Calculated properties

[PBEsol+DMFT] tetragonal TiAu2 in I4/mmm, under biaxial strain of -1.2% in the (100) plane: largest lasting moment of a d shell in the paramagnet = 0.406 μB, largest instantaneous moment of a d shell = 1.685 μB, mass enhancement of the quasiparticles = 1.481
[PET-OMAD-S (machine-learned potential)] orthorhombic Zn2Al in Cmmm: volume = 14.9 Å³ per atom
[DFT-r2SCAN] rhombohedral MgSc2SnO6 in R3, external pressure of 8 GPa (remark: without LO-TO splitting): top optical phonon = 685 cm⁻¹
[MACE-MPA-0 (machine-learned potential)] monoclinic GaIn3BAs5 in Cm: longitudinal speed of sound in a polycrystal = 4.145 km/s, transverse speed of sound in a polycrystal = 2.120 km/s, elastic Debye temperature = 241.7 K
[MS2] cubic La2AuGe in Fm-3m: energy of formation = -0.75 eV per atom
[DFT-r2SCAN] tetragonal Co4Ni3Pt3Cu2 in I4/mmm: energy of formation = -0.10 eV per atom
[DFT-r2SCAN] VNbAs2P2 in Cm: volume = 16.0 Å³ per atom
[revTPSS] trigonal Ru2NiAl3 in P-3m1, external pressure of 2.5 GPa: density of states within about 0.2 eV of the Fermi level = 0.227 states/eV per atom
[SevenNet-l3i5 (machine-learned potential)] orthorhombic TaPd2 in Immm, under biaxial strain of -2.25% in the (100) plane: lowest optical phonon at the zone centre (negative if imaginary) = 99.48 cm⁻¹
[PET-OMat-S (machine-learned potential)] monoclinic TiMo2Zr6N3 in C2/m: bulk modulus = 137 GPa
[optB86b-vdW] ScZn2Si in P4/mmm: density of states within about 0.2 eV of the Fermi level = 0.274 states/eV per atom, mean Fermi velocity = 8.363 10⁵ m/s
[DFT-r2SCAN] tetragonal CuAl3P2Se2 in P-4m2, under biaxial strain of -1% in the (001) plane (remark: doubtful): static permittivity = 9.1
[DFT-HSE06] hexagonal AgCuFe2O4 in P-6m2 (remark: doubtful: the run may have ended in a false, metastable or unconverged electronic or spin state): volume = 10.7 Å³ per atom
[DFT-HSE06] Ta3Zn in Pm-3n: density of states within about 0.2 eV of the Fermi level = 0.853 states/eV per atom
[DFT-HSE06] hexagonal Na2CO3 in P63/mcm: density = 2.673 g/cm³, mean distance to the nearest neighbour = 1.668 Å, lattice constant a = 5.021 Å, lattice constant c = 6.033 Å, mean distance from the Na site to its 6 nearest neighbours = 2.421 Å [experiment: Na2CO3 (C2/m): density 2.533 g/cm³ (given as specific gravity)]
[N12-SX] monoclinic Cs2Li3I5 in C2/m, external pressure of 2 GPa: calculated band gap = 4.81 eV
[PET-OMAD-S (machine-learned potential)] triclinic Mg2Cd4Se3STe2 in P1: energy of formation = -0.69 eV per atom
[rMGGAC] monoclinic AlNbO4 in C2/c: calculated smallest direct gap = 3.554 eV
[optB88-vdW] NbS in P-6m2: lowest optical phonon at the zone centre (negative if imaginary) = 341.8 cm⁻¹
[MACE-MPA-0 (machine-learned potential)] Rh2O3(II)-type Ga2O3, +2% axial strain in the [001] direction: volume = 9.8 Å³ per atom [experiment: unstrained Ga2O3 (C2/m): volume 10.44 Å³/atom (273 K, diffraction)]
[HISS] tetragonal AgIn4AlTe8 in P-42m: calculated smallest direct gap = 1.477 eV
[HSEsol] orthorhombic VWRhPt in Pmmm, [100]–[001] shear strain: +1.5%: lowest optical phonon at the zone centre (negative if imaginary) = 118.5 cm⁻¹
[DFT-r2SCAN] tetragonal AlTlBi2 in I-42d: volume = 36.4 Å³ per atom
[SOGGA] cubic HfPtNiGa in F-43m: energy of formation = -0.74 eV per atom